When calcium orthostannate (Pbam, #55) (at p = 3 GPa) is calculated with r²SCAN, the lowest optical phonon frequency at Γ (imaginary shown as negative) is 109.3 cm-1, the mean clamped-ion dielectric constant is 3.659 and the mean long-wavelength refractive index is 1.913.
When Cd2SeS (P3m1) (1 + 1 superlattice) is calculated with HISS, the calculated energy gap is 2.11 eV.
When CS2 (Cmce) (at 6 GPa) is calculated with rev-vdW-DF2, the lowest optical phonon frequency at Γ (imaginary shown as negative) is 84.80 cm-1.
When silicon carbide (P-6m2, #187) (at p = 1 GPa) is calculated with BEEF-vdW, the calculated energy gap is 1.91 eV. When SiC (α, P63mc) at ambient pressure is measured, the band gap is 2.9 eV (indirect, approximate).
When BeCd4S2Se3 (R3m, #160) is calculated with PBEsol, the enthalpy of formation is -0.55 eV/atom.
We ran PET-OMAD-S (machine-learned potential) on layered perovskite K2SrTa2O7 (at p = 12 GPa) and found that its volume per atom is 13.0 Å³ per atom. In experiments on K2SrTa2O7 (I4/mmm) at ambient pressure, the volume is 14.42 Å³/atom (diffraction).
We ran PET-OMAD-S+D3(BJ) (machine-learned potential) on InGaAlP3 (C222_1, #20) and found that its compression modulus is 80 GPa.
When ordered Cd0.25Hg0.75S (R3m, #160) (at p = 0.5 GPa) is calculated with PET-MAD-S 1.6 (machine-learned potential), the volume per atom is 25.7 Å³ per atom.